r2SCAN gives half-Heusler lithium zinc phosphide a volume per atom of 15.5 Å³/atom. In the lab, it shows a volume of 16.08 Å³/atom (diffraction).

r2SCAN gives Ti2In2N (R-3m, No. 166) a ΔH_f of -0.93 eV atom⁻¹.

HSE06, on r2SCAN+rVV10's cells predicts that scandium dioxide (C2/m, No. 12) has a HSE06 bandgap pressure coefficient dE_g/dP of 11.8 meV per GPa and a HSE06 hydrostatic gap deformation potential ∂E_g/∂ln V of -2.29 eV.

r2SCAN+U predicts that LiLa4NiO8 (Cmmm, No. 65) has a largest atom-resolved magnetic moment of 0.89 μB, a J_s of 0.00 T and an energy advantage of parallel spin alignment over the best alternative arrangement of -1 meV per magnetic atom.

r2SCAN gives LiHgPS4 (I-4, No. 82) a shear elastic modulus of 11 GPa and an elastic modulus of 29 GPa.

r2SCAN+rVV10 predicts that the (101) face of ordered CuGaTe1.5Se0.5 (C2, No. 5) has a surface energy per unit area of 0.53 J m⁻².

r2SCAN predicts that Sr2Sc2O5 (C2/m, No. 12) has a ρ of 4.32 g/cm³, a formation energy ΔE_cp relative to the most competing phases of 92 meV per atom and a cohesive energy of 6.28 eV atom⁻¹.

HSE06 predicts that RbCaF3 (Pm-3m) has a calculated E_g^dir of 8.90 eV. Measurements on RbCaF3 (Pm-3m) find a band gap of 10.8 eV (perovskite, impurity luminescence excitation spectrum).

r2SCAN gives CaZr2Ir2 (I4/mmm) a compression modulus of 125 GPa.

the RPA on formation and cohesion (on r2SCAN's orbitals) predicts that SiSeS (P2_1/c, No. 14) has an ACFDT-RPA formation energy of -0.64 eV atom⁻¹ and an E_coh (RPA) of 3.83 eV atom⁻¹.

r2SCAN predicts that TiTaC2 (R-3m, No. 166) has a ρ of 9.86 g/cm³, a formation energy ΔE_cp relative to the most competing phases of 12 meV per atom, a cohesive energy of 7.84 eV atom⁻¹ and a N(E_F) of 0.28 per eV per atom.

r2SCAN predicts that the (100) face of RhSbAs (P2_1/c, No. 14) has a surface energy per unit area of 1.07 J m⁻².

r2SCAN gives KNa2PS4 (I-42m) a volume per atom of 24.9 Å³/atom.

r2SCAN predicts that Ni2ZnSi2 (P-3m1) has a volume per atom of 12.5 Å³/atom.

r2SCAN+U+rVV10 gives Cu2CoO4 (Fd-3m) a shear elastic modulus of 64 GPa and an elastic modulus of 173 GPa.

r2SCAN gives alpha-boron oxide (P3_121, No. 152) a clamped-ion permittivity ε_∞ computed with the r2SCAN functional of 2.69.

the RPA on the volume (on r2SCAN's orbitals) gives yttrium hafnate pyrochlore an equilibrium volume V_0 within the random phase approximation (RPA) of 12.91 Å³/atom.

r2SCAN gives Cu2ZnSiTe2Se2 (C2, No. 5) a clamped-ion permittivity ε_∞ computed with the r2SCAN functional of 9.72.

r2SCAN predicts that Co4H (P-3m1, No. 164) has a volume per atom of 8.9 Å³/atom.

r2SCAN predicts that Ir3Si (I4/mcm, No. 140) has a volume per atom of 13.7 Å³/atom.

r2SCAN+rVV10 predicts that the (101) face of ordered CdSnAs1.5P0.5 (C2, No. 5) has a surface energy per unit area of 0.74 J m⁻².

r2SCAN gives Dy3FeSi2 (Pnma) a compression modulus of 72 GPa.

r2SCAN predicts that Mn5C2 (C2/c, No. 15) has a compression modulus of 139 GPa.

r2SCAN+DMFT at 600 K with a fixed double counting, paramagnetic gives Y4CoTe (R3m, No. 160) (double counting: fixed, bands: r2scan, kelvin: 600) a paramagnetic DMFT band gap of 0.0 eV, a DMFT mass enhancement 1/Z of 1.05, a largest PM-state long-lived site magnetic moment along one axis calculated with DMFT of 0.10 μB and a largest single-axis instantaneous local moment from dynamical mean-field theory of 1.41 μB.